Calculated properties

rVV10 run on tetragonal BiOCl (P4/nmm, no. 129) finished: volume = 19.3 Å³ per atom [lab value: volume 18.59 Å³/atom (diffraction)]
DFT-r2SCAN run on wurtzite-derived BeSiN2 finished: volume = 8.3 Å³ per atom [lab value: volume 8.36 Å³/atom (diffraction)]
revPBE+D3 run on ZnMoO4 (P-1, no. 2) (remark: D3 may have made this false) finished: volume = 14.4 Å³ per atom [lab value: volume 14.27 Å³/atom (diffraction)]
HSE06 with spin-orbit coupling run on Rb2In2(Te4O10)(TeO3)2 (P-1, no. 2), r²SCAN-relaxed geometry finished: calculated band gap = 4.29 eV
r2SCAN0 run on zincblende CuCl (F-43m, no. 216), r²SCAN-relaxed geometry finished: calculated least direct gap = 3.38 eV [lab value: band gap 3.39 eV (2 K)]
PBE0 run on SrHI3O9 (P21/c) finished: lattice constant a = 7.114 Å, lattice constant b = 16.330 Å, lattice constant c = 7.444 Å, cell angle β = 92.59 degrees
BLYP run on α-FeP4 (P21/c, no. 14) finished: volume = 15.5 Å³ per atom [lab value: FeP4 (C2221): volume 14.13 Å³/atom (diffraction)]
PET-OMat, Reuss's bound at 300 K, on a structure that the potential relaxed and DFT didn't run on scheelite-type HfGeO4 finished: bulk modulus = 205 GPa [lab value: bulk modulus 242 GPa (high-pressure angle-dispersive powder X-ray diffraction)]